MnP-type NiSi, uniaxial strain ε = +2% along [100] by SevenNet-l3i5 (machine-learned potential) -> volume 12 Å³/atom; vs experimental value: unstrained NiSi (Pnma): volume = 12.15 Å³/atom (diffraction)
orthorhombic Zn3CaSeTeS2 (space group Pmm2) by DFT-LDA -> volume 24 Å³/atom
rocksalt InTe by N12 -> volume 30 Å³/atom; vs experimental value: volume = 29.22 Å³/atom (diffraction)
trigonal Ga3AlN2As2 (space group P3m1) by HSE06 hybrid DFT -> volume 17 Å³/atom
Ta2W (space group I4/mmm) by EAM (force field) -> volume 17 Å³/atom
tetragonal GaMnGe (space group P4/nmm), uniaxial strain ε = -2.4% along [100] by AM05 -> volume 14 Å³/atom
Zr2MnCo6Sn3 (space group Immm) by r2SCAN meta-GGA -> volume 15 Å³/atom
monoclinic MgKBO3 (space group C2/c) by SevenNet-0 (machine-learned potential) -> volume 12 Å³/atom; vs experimental value: MgKBO3 (P213): volume = 13.30 Å³/atom (295 K, diffraction)
TaNb6Pd (space group Pm-3) by r2SCAN+SOC -> volume 18 Å³/atom
orthorhombic BiAuCa2 (space group Immm) by PET-OMat-S (machine-learned potential) -> volume 28 Å³/atom
trigonal Ge3Si (space group P3m1), (0001) in-plane biaxial strain of -1% by DFT (PBEsol) -> volume 22 Å³/atom
cubic AlIrRuZr (space group F-43m) by PET-OMat-S (machine-learned potential) -> volume 16 Å³/atom
Mg3Zn2Te5 (space group I-4m2) by r2SCAN+D3(BJ) -> volume 31 Å³/atom
Au6CdAg (space group Cmmm) by r2SCAN+D3(BJ)-ATM -> volume 18 Å³/atom
hexagonal ZnPtSr (space group P-6m2) by DFT (PBEsol) -> volume 23 Å³/atom
tetragonal AlLi2BSe4 (space group I-4) by PET-MAD-S 1.6 (machine-learned potential) -> volume 21 Å³/atom
monoclinic Ag2RbFrTe2 (space group C2/m) by HISS -> volume 37 Å³/atom
cubic AlCuNi2 (space group Fm-3m) by r2SCAN meta-GGA -> volume 11 Å³/atom
trigonal GaInSe2 (space group P3m1), under 1 GPa pressure by PET-MAD-S 1.6+D3(BJ) (machine-learned potential) -> volume 26 Å³/atom
tetragonal PdCo3Fe2 (space group P4mm) by SevenNet-0 (machine-learned potential) (remark: doubtful: it relaxed to a cell whose proportions differ from the given one's by over 8%) -> volume 12 Å³/atom
GaAl2P2Sb (space group I-4m2), -1.2% uniaxial strain along [001] by vdW-DF-cx -> volume 24 Å³/atom
trigonal Pb2AlDyMg (space group P3m1) by N12 -> volume 28 Å³/atom
tetragonal SiP (space group I4mm) by PET-OMAD-S (machine-learned potential) -> volume 16 Å³/atom; vs experimental value: SiP (Cmc21): volume = 20.64 Å³/atom (293 K, diffraction)
orthorhombic ZnCd2MgSe4 (space group Amm2) by PET-OMat-S (machine-learned potential) -> volume 27 Å³/atom
NaMgBN2 (space group I-4m2), -0.75% uniaxial strain along [001] by SevenNet-l3i5 (machine-learned potential) -> volume 15 Å³/atom
monoclinic V2CP2 (space group C2/m) by rVV10 -> volume 12 Å³/atom
tetragonal Al5Ru (space group P4/mmm) by rMS-RPBEl -> volume 16 Å³/atom
Heusler InCu2Zr by r2SCAN meta-GGA -> volume 16 Å³/atom; vs experimental value: volume = 16.15 Å³/atom (diffraction)
SnSiO4 (space group Pmmm) by r2SCAN+D3(BJ)-ATM -> volume 10 Å³/atom
hexagonal Al5Ru3 (space group P-6m2) by PET-OMat-S (machine-learned potential) -> volume 15 Å³/atom
ScNiCoIn (space group F-43m) by HSE06 hybrid DFT -> volume 16 Å³/atom
chalcopyrite GaCuSe2, uniaxial strain ε = +0.8% along [100] by CHGNet 0.3.0+D3(BJ) (machine-learned potential) -> volume 22 Å³/atom; vs experimental value: unstrained GaCuSe2 (I-42d): volume = 21.76 Å³/atom (293 K, diffraction)